{"formula": "PdNi3Ge4 (palladium nickel germanide)", "sg": "Pm", "xc": "DFT-PBEsol", "d_min(Ge–first shell) [angstrom]": 2.301, "distance from Ge to its farthest first-shell neighbor [angstrom]": 2.813}
{"formula": "Zr2CO", "sg": "Fd-3m", "xc": "DFT-r2SCAN", "remark": "doubtful: it includes the strain energy of another functional's geometry", "E_f [eV per atom]": -2.0}
{"formula": "ScAlIn2O6 (scandium aluminum indium oxide)", "sg": "R3", "case": "(10-10) biaxial strain, ε∥ = +2.4%, ε⊥ = 0", "xc": "DFT-PBEsol", "ΔE vs. the undeformed cell [meV atom⁻¹]": 14.49, "mean in-plane stress σ∥ (positive = tensile) [GPa]": 8.646}
{"formula": "Mn2PbBi", "sg": "Amm2", "xc": "DFT-PBE", "E_f [eV per atom]": 0.3}
{"formula": "ScAlN2", "sg": "P4/mmm", "case": "-2% biaxial strain in the (001) plane", "xc": "r²SCAN0", "theoretical E_gap [eV]": 2.8}
{"formula": "HfWO5 (hafnium tungsten oxide)", "sg": "Pm", "case": "+1.5% isotropic strain within the (100) plane", "xc": "SevenNet-0 (machine-learned potential)", "ΔE vs. the undeformed cell [meV atom⁻¹]": 3.812, "mean in-plane stress σ∥ (positive = tensile) [GPa]": 2.678}
{"formula": "AlIn3P4", "sg": "P-43m", "xc": "DFT-PBEsol", "V/N [Å³/atom]": 24}
{"formula": "Sn2O3 (tin sesquioxide)", "sg": "P21/c", "case": "in the unit cell of Pb2O3", "xc": "DFT-r2SCAN", "remark": "doubtful", "electron effective mass m* [m0]": 1.21}
{"formula": "LiMn2Te4", "sg": "Fd-3m", "xc": "SevenNet-0 (machine-learned potential)", "single-crystal elastic constant C11 [GPa]": 20.27, "single-crystal elastic constant C12 [GPa]": 26.48, "single-crystal elastic constant C44 [GPa]": 0.94}
{"formula": "4H-SiC", "sg": "P63mc", "case": "+3% uniaxial strain along [0001], other dimensions held", "xc": "DFT-PBEsol", "electron effective mass m* [m0]": 0.34, "experiment": "unstrained SiC (4H, P63mc): electron mass 0.36 m_e (300 K)"}
{"formula": "intermetallic AuCu", "sg": "Amm2", "xc": "MACE-MPA-0 (machine-learned potential)", "V/N [Å³/atom]": 16, "experiment": "AuCu (P4/mmm): volume 14.39 Å³/atom (diffraction)"}
{"formula": "intermetallic Ta2Mo3Co3", "sg": "Amm2", "case": "10 GPa", "xc": "EAM (force field)", "V/N [Å³/atom]": 14}
{"formula": "MgCdSSe", "sg": "P3m1", "xc": "DFT-PBE", "remark": "without LO-TO splitting", "highest-frequency Γ mode without LO–TO splitting [cm⁻¹]": 292}
{"formula": "intermetallic NiFe2", "sg": "Fm-3m", "xc": "DFT-PBE", "electronic density of states near the Fermi level (within about 0.2 eV) [states/eV per atom]": 1.060, "mean Fermi speed [10⁵ m/s]": 2.788, "DOS spin polarization near EF [%]": -74.88, "maximum site-projected spin moment [Bohr magnetons]": 2.806}
{"formula": "AlInO3 (aluminum indium oxide)", "sg": "R3c", "case": "+0.8% isotropic strain within the (0001) plane", "xc": "AM05", "electron effective mass m* [m0]": 0.28}
{"formula": "TiHf2ZrSi4 (titanium hafnium zirconium silicide)", "sg": "Pmmm", "xc": "DFT-PBEsol", "V/N [Å³/atom]": 16}